Calculated properties

compound & space group & case & theory & result & experimental value \\
\hline
tetragonal Sr$_2$ZrTiO$_6$ & P4/mmm & - & MACE-MPA-0 (machine-learned potential) & average volume per atom 14 A^3/atom & - \\
SnTe & - & two-dimensional structure & optB86b-vdW & EA 3.5 eV & - \\
rhombohedral Ti$_3$NbN$_4$ & R-3m & +3% biaxial strain in the (0001) plane & PBEsol & strain perpendicular to the (0001) plane -2.431 % & - \\
orthorhombic PtNiGeSi & Pmn2$_1$ & on the lattice of PtPdGeSi & PBE & mean nearest-neighbour (NN) spacing 2.477 Å; average of the 10 shortest interatomic distances from the Ni site 2.727 Å & - \\
rocksalt HfC & Fm-3m & - & MACE-MPA-0 (machine-learned potential) & incompressibility 288 GPa & bulk modulus 241 GPa (298 K) \\
orthorhombic Ge$_2$SbS$_2$I$_3$ & Cmcm & at 2 GPa & rev-vdW-DF2 & calculated minimum vertical band gap 0.747 eV & - \\
tetragonal RbInZr$_2$O$_6$ & I-42m & - & PBE & formation energy per atom -2.5 eV per atom & - \\
C14 TaMn$_2$ & - & -3% biaxial strain in the (10-10) plane & PBEsol & average volume per atom 12 A^3/atom & unstrained TaMn2 (P63/mmc): volume 13.26 Å³/atom (diffraction) \\
fluorite-type CoSi2 & Fm-3m & at 10 GPa & GFN1-xTB (tight binding) & softest optical mode frequency at q = 0 (negative if unstable) 359.3 cm^-1 & - \\
In$_2$Ga$_2$SSe$_3$ & - & two-dimensional structure & HSE06 & calculated band-gap energy 2.4 eV & - \\
cubic Ca$_3$Mg & Fm-3m & - & PET-OMat-S (machine-learned potential) & softest optical mode frequency at q = 0 (negative if unstable) 115.4 cm^-1 & - \\
monoclinic Ga$_2$PAs & Pm & Pm order with 44% unlike pairs & PBE & energy difference ΔE with respect to the Pm arrangement having 56% dissimilar-atom pairs 2.317 meV/atom & - \\